At the GGA-PBEsol level, ZrNbC2 (P-3m1) shows a volume of 11.8 Å³/atom.

According to SG4, Cd3ZnS3Te (P3m1) (at 4 GPa) has a volume of 23.9 Å³/atom.

At the rVV10 level, C8H8I4 (P21/c) shows a volume of 15.1 Å³/atom.

According to rigid-ion Morse (force field), SnO2 (P63/mmc) has a volume of 29.0 Å³/atom. Measurements on SnO2 (P42/mnm) find a volume of 11.92 Å³/atom (diffraction).

At the GGA-PBEsol level, LaZn3Al (I4mm) (at 4 GPa) shows a volume of 18.3 Å³/atom.

At the r²SCAN+rVV10 level, melilite-type Sr2MnGe2OS6 (FM) shows a volume of 23.2 Å³/atom. In the lab, Sr2MnGe2OS6 (P-421m) shows a volume of 23.42 Å³/atom (293 K, diffraction).

According to r²SCAN+SOC, cubic SrMoS3 (Pm-3m, No. 221) (under an applied pressure of 1.5 GPa) has a volume of 21.1 Å³/atom.

At the r²SCAN level, HfSi3C4 (Amm2) shows a volume of 11.7 Å³/atom.

According to r²SCAN+D3(BJ), monoclinic Bi6S2Te7 (C2/m, No. 12) (-3% (100) biaxial strain) has a volume of 33.5 Å³/atom.

At the PET-MAD-S 1.6 (machine-learned potential) level, Ti2TaIr (Ama2) shows a volume of 16.1 Å³/atom.

At the r²SCAN+D3(BJ) level, rhombohedral V2CAs2 (R-3m, No. 166) shows a volume of 14.6 Å³/atom.

According to GGA-PBEsol, In3GeN (Pm-3m) (at 12 GPa) has a volume of 17.7 Å³/atom.

According to GGA-PBEsol, orthorhombic CuAlSSe (I2_12_12_1, No. 24) (+3% (010) biaxial strain) (remark: doubtful: it relaxed to a cell whose proportions differ from the given one's by over 8%) has a volume of 20.1 Å³/atom.

According to r²SCAN, ZrAl3-type MnPd3 (-1% (100) biaxial strain) has a volume of 14.9 Å³/atom. As measured, unstrained MnPd3 (I4/mmm) has a volume of 14.83 Å³/atom (diffraction).

According to GGA-PBEsol, tetragonal CuAuAl2Se4 (I-4, No. 82) (under an applied pressure of 2 GPa) has a volume of 21.9 Å³/atom.

At the GGA-PBEsol level, hexagonal CeCu2Al3 (P6/mmm, No. 191) shows a volume of 16.7 Å³/atom.

According to LDA, orthorhombic GeSnC (Ima2, No. 46) has a volume of 17.1 Å³/atom.

According to GGA-PBEsol, HfZr2Mg3 (I4/mmm) (-3% biaxial strain in the (110) plane) has a volume of 20.9 Å³/atom.

According to GGA-PBEsol, monoclinic In3Ga2P2Sb3 (C2, No. 5) has a volume of 28.2 Å³/atom.

According to HSE, monoclinic Hg3Zn3S2Se4 (Cm, No. 8) has a volume of 25.1 Å³/atom.

According to GGA-PBEsol, orthorhombic Sc2Hf6AsP3 (Amm2, No. 38) has a volume of 17.9 Å³/atom.

According to BEEF-vdW, tetragonal CuSnSb2 (I-42d, No. 122) has a volume of 31.4 Å³/atom.

According to GGA-PBEsol, hexagonal CaCdPH (P6_3mc, No. 186) (+1% (0001) biaxial strain) has a volume of 18.6 Å³/atom.

At the HSE level, Sn3Ge3Se5Te (P4mm) (-0.8% biaxial strain in the (001) plane) shows a volume of 25.6 Å³/atom.

At the r²SCAN level, tetragonal MnNiAl2 (P4/mmm, No. 123) shows a volume of 12.7 Å³/atom.

At the GGA-PBEsol level, trigonal Mn3Fe2Pt (P3m1, No. 156) (remark: not the ground state; doubtful) shows a volume of 11.3 Å³/atom.

According to GGA-PBEsol, triclinic AlSbSSe3 (P1, No. 1) has a volume of 27.5 Å³/atom.

At the PET-OMat-S (machine-learned potential) level, rhombohedral Nb4C3P (R-3m, No. 166) shows a volume of 12.7 Å³/atom.

According to LDA, bcc germanium has a volume of 18.2 Å³/atom. In the lab, Ge (Fd-3m) shows a volume of 22.63 Å³/atom (diffraction).

According to rev-vdW-DF2, trigonal MoReS3Se (P3m1, No. 156) (under an applied pressure of 4 GPa) has a volume of 17.2 Å³/atom.

At the LDA level, L12 TiPd3 (Pm-3m, No. 221) (-2% (111) biaxial strain) shows a volume of 13.7 Å³/atom. Measurements on unstrained TiPd3 (Pm-3m) find a volume of 13.94 Å³/atom (diffraction).

According to SevenNet-0 (machine-learned potential), Ag2InGaO4 (P-3m1) has a volume of 14.0 Å³/atom.